{"compound": "orthorhombic nickel silicide (NiSi)", "space_group": "Pmmn", "method": "BEEF-vdW", "remark": "without LO-TO splitting", "highest zone-center phonon frequency [cm⁻¹]": 402, "lab value": "NiSi (Pnma): highest zone-centre phonon 398 cm⁻¹ (film, Raman scattering at room temperature)"}
{"compound": "tetragonal intermetallic TaPd", "space_group": "P4/nmm", "system": "+3% biaxial strain in (001), no Poisson relaxation", "method": "hybrid DFT (HSE06)", "remark": "without LO-TO splitting", "highest zone-center phonon frequency [cm⁻¹]": 184}
{"compound": "tetragonal intermetallic HfPd6Zn", "space_group": "P4/mmm", "method": "PET-OMat-S (machine-learned potential)", "remark": "without LO-TO splitting", "highest zone-center phonon frequency [cm⁻¹]": 197}
{"compound": "Cd3Zn5S5Se3", "space_group": "P3m1", "method": "PET-OMat-S+D3(BJ) (machine-learned potential)", "remark": "without LO-TO splitting", "highest zone-center phonon frequency [cm⁻¹]": 333}
{"compound": "tetragonal manganese carbide (Mn2C)", "space_group": "I4/mcm", "method": "hybrid DFT (HSE06)", "remark": "doubtful: it relaxed to a cell whose proportions differ from the given one's by over 8%; without LO-TO splitting", "highest zone-center phonon frequency [cm⁻¹]": 510}
{"compound": "trigonal La3As2Bi", "space_group": "P-3m1", "system": "at the lattice parameters of Y3As2Bi", "method": "DFT-PBEsol", "remark": "without LO-TO splitting", "highest zone-center phonon frequency [cm⁻¹]": 207}
{"compound": "trigonal yttrium zirconium nitride (YZr2N3)", "space_group": "P-3m1", "method": "MACE-MPA-0 (machine-learned potential)", "remark": "without LO-TO splitting", "highest zone-center phonon frequency [cm⁻¹]": 464}
{"compound": "ZrIrCoAl", "space_group": "F-43m", "system": "+2.4% biaxial strain in the (001) plane, other dimensions held", "method": "MACE-MPA-0 (machine-learned potential)", "remark": "without LO-TO splitting", "highest zone-center phonon frequency [cm⁻¹]": 270}
{"compound": "tetragonal intermetallic TaPtZn2", "space_group": "P4mm", "method": "hybrid DFT (HSE06)", "remark": "without LO-TO splitting", "highest zone-center phonon frequency [cm⁻¹]": 201}
{"compound": "Mg2La2Pd", "space_group": "I4/mmm", "system": "+3% biaxial strain in the (001) plane", "method": "DFT-PBEsol", "remark": "without LO-TO splitting", "highest zone-center phonon frequency [cm⁻¹]": 203}
{"compound": "trigonal manganese gallium oxide (MnGa2O4)", "space_group": "P-3m1", "method": "rVV10", "remark": "not the ground state; without LO-TO splitting", "highest zone-center phonon frequency [cm⁻¹]": 592}
{"compound": "rhombohedral indium telluride (In3Te4)", "space_group": "R-3m", "system": "+0.5% equibiaxial strain in (0001)", "method": "rVV10", "remark": "without LO-TO splitting", "highest zone-center phonon frequency [cm⁻¹]": 137}
{"compound": "D022 VPd3", "space_group": "I4/mmm", "system": "-2% equibiaxial strain in (001)", "method": "DFT-PBEsol", "remark": "without LO-TO splitting", "highest zone-center phonon frequency [cm⁻¹]": 245}
{"compound": "TaMoNiAl", "space_group": "F-43m", "method": "PET-OMat-S (machine-learned potential)", "remark": "without LO-TO splitting", "highest zone-center phonon frequency [cm⁻¹]": 290}
{"compound": "monoclinic In4AlGaP2As4", "space_group": "Cm", "system": "-0.75% equibiaxial strain in (001)", "method": "DFT-PBEsol", "remark": "without LO-TO splitting", "highest zone-center phonon frequency [cm⁻¹]": 354}
{"compound": "cubic intermetallic TaPtTl", "space_group": "F-43m", "method": "DFT-PBEsol", "remark": "without LO-TO splitting", "highest zone-center phonon frequency [cm⁻¹]": 170}